1. ordered Al0.5In0.5As [P3m1]: DFT-PBEsol ΔHf -0.12 eV per atom
2. Nb4AsP3 [Pmm2], +2% biaxial strain in the (001) plane, other dimensions held: DFT-PBEsol electronic DOS in a window of about ±0.2 eV centered on the Fermi energy 0.151 states/eV per atom, E_strain 18.09 meV atom⁻¹, average in-plane stress (tensile positive) 9.043 GPa
3. ZrTiN2 [P2/m], +1.2% uniaxial strain along [001]: DFT (r2SCAN) electronic DOS in a window of about ±0.4 eV centered on the Fermi energy 0.381 states/eV per atom, E_strain 1.819 meV atom⁻¹, applied uniaxial stress (σ > 0 for tension) 4.539 GPa
4. baddeleyite-type titanium dioxide: DFT-PBEsol volume per atom 9.6 A^3/atom [expt.: volume 8.68 Å³/atom (diffraction)]
5. FeRuBi2O6 [R3], -1.6% [0001] uniaxial strain: DFT-PBEsol electronic DOS in a window of about ±0.2 eV centered on the Fermi energy 0.689 states/eV per atom, spin polarisation in the vicinity of the Fermi level 12.00 %, largest on-site spin moment 3.586 μB
6. TiHfSrBaO6 [Pmmm], +1% (001) biaxial strain: PET-MAD-S 1.6+D3(BJ) (machine-learned potential) volume per atom 13.4 A^3/atom
7. CdZnSc4O8 [F-43m]: DFT-PBEsol incompressibility 157 GPa
8. In3As2Sb [P3m1], +1.5% [11-20] uniaxial strain: DFT (r2SCAN) volume per atom 30.9 A^3/atom
9. H3OBr, free-standing 2D crystal: rSCAN electron affinity 2.04 eV
10. BiLi6RbO6 [R-3m]: DFT-PBE hole eff. mass (directional harmonic avg.) 1.725 m0, VRH shear modulus G 47.60 GPa, VRH Young's modulus 119.0 GPa, C11 143.3 GPa, C12 56.29 GPa
11. Ruddlesden-Popper strontium orthostannate [I4/mmm], -1% (100) biaxial strain: DFT-PBEsol unit-cell parameter c 12.43 Å, crystallographic density Dx 5.846 g/cm³, average nearest-neighbor distance ⟨dNN⟩ 2.122 Å, minimum first-shell coordination distance d_min of Sn 2.007 Å, maximum first-shell Sn–neighbour separation r_max 2.047 Å, out-of-plane strain normal to (100) 0.563 % [expt.: unstrained Sr2SnO4 (K2MgF4 type, I4/mmm): a = 4.037, c = 12.53 Å]
12. Ta5ZrC6 [P2/m]: PET-OMAD-S (machine-learned potential) ΔHf -0.76 eV per atom